Simulation summary

As measured, La2IrIn8 (P4/mmm) has a = 4.706, c = 12.312 Å (293 K, diffraction). With DFT (r2SCAN), we obtain for the La-Ir-In compound La2IrIn8 (space group P4/mmm, #123) a cell parameter a of 4.731 Å and a unit-cell parameter c of 12.405 Å. Calculations on Zn/Nb co-doped rocksalt GaN with 33.3% Zn and 16.7% Nb on the cation sites (cell and ions relaxed to zero stress, single Ga24Zn16Nb8N48 SQS cell) with r2SCAN+rVV10 (remark: not checked against measurements) yield an a-axis lattice constant of 4.304 Å.